Simulation summary

When Cd3ZnSeTe3 (P3m1) is calculated with TASK, the onset energy of strong light absorption (abs. coeff. 10/μm) is 3.203 eV, the spectral reflectance at 589 nm is 19.83 %, the index of refraction at 589 nm is 2.603, the optical extinction coefficient at a wavelength of 589 nm is 0.083, the index of refraction at 193 nm is 2.499 and the optical extinction coefficient at a wavelength of 193 nm is 1.339.
When tetragonal Ag2BePbSe4 (I-4) is calculated with MACE-MPA-0 (machine-learned potential), the formation energy per atom is -0.3 eV/atom.
We ran PET-OMat-S (machine-learned potential) on hexagonal GeNiTi (P-62m) (P = 10 GPa) and found that its atomic volume is 13 Å3/atom.
When cubic Pb7S8Sn (Fm-3m) is calculated with MACE-MPA-0 (machine-learned potential), the modulus of rigidity (Hill average) is 24.74 GPa, the VRH-averaged elastic modulus E is 63.79 GPa, the single-crystal elastic constant C11 is 113.8 GPa, the single-crystal elastic constant C12 is 18.80 GPa, the single-crystal elastic constant C44 is 15.48 GPa and the νH is 0.289.
We ran r²SCAN+D3(BJ) on monoclinic C5H8F4N2O (C2/c) (-0.75% biaxial strain parallel to (001)) (remark: doubtful) and found that its hole conductivity effective mass (directional harmonic mean) is 7.939 m_e.
We ran mBEEF on trigonal Co6NiSi2Ti2 (P3m1) and found that its electronic DOS in a window of about ±0.4 eV centered on the Fermi energy is 0.848 states/eV per atom.
We ran PBEsol on NbGeO4 (I-4) (remark: without LO-TO splitting) and found that its maximum zone-center phonon frequency (no LO-TO splitting) is 701 1/cm.
We ran r²SCAN on orthorhombic AlKO2 (+0.8% biaxial strain parallel to (001)) (remark: without LO-TO splitting) and found that its maximum zone-center phonon frequency (no LO-TO splitting) is 918 1/cm.
We ran SevenNet-0 (machine-learned potential) on rhombohedral B7N5P2 (R3m) (+1.5% biaxial strain parallel to (11-20)) and found that its ΔE vs. the undeformed cell is 5.474 meV per atom and its mean biaxial stress (tension positive) is 7.484 GPa.
We ran HSEsol on rhombohedral Al2NiRu4W (R-3m) (-2.4% biaxial strain parallel to (10-10)) and found that its calculated energy gap is 0.0 eV.
When TaCoSi (F-43m) is calculated with WC (remark: doubtful), the hole conductivity effective mass (directional harmonic mean) is 0.670 m_e.
We ran PBEsol on tetragonal CuNpOSb (P4/nmm) (applied [110]–[001] shear of +3.6%) and found that its average distance from each atom to its closest neighbor is 2.424 Å, its shortest Cu–X distance (X in the first shell) is 2.566 Å and its maximum distance from Cu to its first-shell neighbors is 2.921 Å.
When tetragonal CoMnNi3 (I4mm) is calculated with PBEsol, the calculated energy gap is 0.0 eV.
When hexagonal AuHgLa2Si2 (P-6m2) is calculated with vdW-DF-cx, the electronic DOS in a window of about ±0.2 eV centered on the Fermi energy is 0.786 states/eV per atom.
When orthorhombic AuCdPd2Zn (Cmcm) is calculated with PET-OMat-S (machine-learned potential), the formation energy per atom is -0.4 eV/atom.
We ran r²SCAN on monoclinic ordered GaP0.5As0.5 (Cm) and found that its atomic volume is 21 Å3/atom.
We ran PBEsol on orthorhombic AgCu3Sr4 (Pmm2) (+1% axial strain in the [100] direction) and found that its atomic volume is 28 Å3/atom.
We ran PBEsol on orthorhombic AsHg2Sb3Sn2 (Amm2) and found that its formation energy per atom is 0.1 eV/atom.
We ran GAM on cubic Lu4NO3 (Pm-3m) and found that its calculated energy gap is 0.0 eV.
When monoclinic TaTiW4 (C2/m) (+0.8% axial strain in the [010] direction) is calculated with PBEsol, the atomic volume is 16 Å3/atom.
We ran rev-vdW-DF2 on beta-OPb (P = 0.5 GPa) and found that its average electron effective mass is 0.31 m_e.
When rhombohedral Mg4SeTe4Zn (R3m) is calculated with r²SCAN, the calculated energy gap is 2.1 eV.
We ran PBEsol on monoclinic GdLaO3 (P2/c) and found that its average of the 6 shortest interatomic distances from the Gd site is 2.352 Å.
We ran HSE06+D3 on gamma-glycine (C2H5NO2) and found that its a-axis length is 6.979 Å, its c-axis length is 5.449 Å, its crystal density is 1.627 g/cm^3, its average distance from each atom to its closest neighbor is 1.118 Å, its shortest H–X distance (X in the first shell) is 1.031 Å and its maximum distance from H to its first-shell neighbors is 1.090 Å. Experiment gives it a = 7.011, c = 5.484 Å (153 K, diffraction).